Simulation summary

According to SCAN, RuRh in P-3m1 has a near-Fermi-level density of states (DOS, window half-width ≈ 0.2 eV) of 0.952 states/eV per atom and a mean carrier speed at the Fermi energy of 4.765 10⁵ m/s.
When Co (P63/mmc) at ambient pressure is measured, the volume is 11.08 Å³/atom (diffraction). At the MEAM (force field) level, α-Co in No. 194 (at a pressure of 15 GPa) shows an atomic volume of 10.3 Å^3/atom.
At the GFN1-xTB (tight binding) level, wurtzite BP in P63mc (+2% biaxial strain in the (0001) plane) shows a strain-induced change in total energy of 12.21 meV per atom and an avg. in-plane stress (+ = tension) of 7.848 GPa.
According to DFT (PBEsol), SiP₂O₇ in No. 176 ((0001) in-plane biaxial strain of +3%) has a relative change in the (0001) interplanar spacing of -0.798 %.
According to DFT (LDA), Sn₈SSe₄Te₃ in No. 6 has a calculated minimum direct band gap of 0.678 eV.
At the PET-OMAD-S (machine-learned potential) level, In₃GaN₂As₂ in No. 115 shows an enthalpy of formation of 0.04 eV atom⁻¹.
According to MACE-MPA-0 (machine-learned potential), Zn₃SSe₂ in No. 119 (-1% [001] uniaxial strain) has a softest optical mode frequency at q = 0 (negative if unstable) of 65.15 1/cm.
At the WC level, TaNbTi₂Si₄ in No. 47 (at a pressure of 2.5 GPa) shows a near-Fermi-level density of states (DOS, window half-width ≈ 0.2 eV) of 0.543 states/eV per atom.